According to revPBE, hcp lutetium has an a of 3.543 Å and a c of 5.531 Å. When it is measured, a = 3.505, c = 5.549 Å. According to RPBE, Co2Al5 (space group P63/mmc) has an a of 7.729 Å and a c of 7.643 Å. Experimentally, it has a = 7.656, c = 7.593 Å. At the PBE+D3 level, antifluorite sodium telluride shows an a of 7.173 Å. In experiments on Na2Te (Fm-3m), a = 7.3 Å (diffraction). At the HSE06 level, rock-salt sodium chloride (space group Fm-3m) shows an a of 5.654 Å. Experiment gives it a = 5.64 Å (cubic). At the RPBE level, AlB2-type holmium diboride shows an a of 3.304 Å and a c of 3.857 Å. Experiment gives HoB2 (P6/mmm) a = 3.281, c = 3.811 Å (hexagonal). At the SCAN level, sodium indate (NaInO2) (space group R-3m) shows an a of 3.233 Å and a c of 16.208 Å. In the lab, it shows a = 3.235 Å (rhombohedral delafossite, hexagonal setting). At the revPBE level, demicheleite-(Cl) (bismuth sulfochloride) (remark: it relaxed far from the starting structure) shows an a of 8.200 Å, a cell length b of 4.077 Å and a c of 13.189 Å. Experiment gives it a = 7.7, b = 4, c = 9.87 Å (diffraction, on the paper's own axes). According to LDA, P-phase NaNbO3 (space group Pbcm) has an a of 5.420 Å, a cell length b of 5.493 Å and a c of 15.317 Å. Measurements on NaNbO3 (Pbcm) find a = 3.898 Å (perovskite, on the paper's own axes). At the optB86b-vdW level, Tl2CeP2S7 (space group P21/c) shows an a of 9.213 Å, a cell length b of 6.715 Å, a c of 20.412 Å and a lattice parameter β of 107.90 °. According to AM05, B33 ZrNi (space group Cmcm) has an a of 3.252 Å, a cell length b of 9.876 Å and a c of 4.024 Å. Measurements on it find a = 3.262, b = 9.972, c = 4.103 Å (orthorhombic Cmcm, 300 K, powder XRD, on the paper's own axes). At the rVV10 level, FeB-type lanthanum monosilicide shows an a of 8.527 Å, a cell length b of 4.029 Å and a c of 6.084 Å. Measurements on it find a = 8.392, b = 3.999, c = 6.062 Å (X-ray diffraction, on the paper's own axes). At the HSEsol level, fluorapatite (calcium fluoride phosphate) shows an a of 9.302 Å and a c of 6.814 Å. In the lab, it shows a = 9.367, c = 6.882 Å (fluorapatite, powder). According to optB86b-vdW, B2 YRh (space group Pm-3m) has an a of 3.404 Å. In the lab, it shows a = 3.41 Å (CsCl type, 298 K). According to BLYP, B2 LaMg (space group Pm-3m) has an a of 4.023 Å. When it is measured, a = 3.965 Å (diffraction). At the PBEsol level, danburite (CaSi2B2O8) shows an a of 8.048 Å, a cell length b of 7.730 Å and a c of 8.771 Å. Experiment gives CaSi2B2O8 (Pnma) a = 8.037, b = 7.722, c = 8.757 Å (298 K, diffraction, on the paper's own axes). According to HSEsol, CdI2-type MgI2 (space group P-3m1) has an a of 4.129 Å and a c of 7.084 Å. Experiment gives it a = 4.14, c = 6.9 Å (CdI2 type).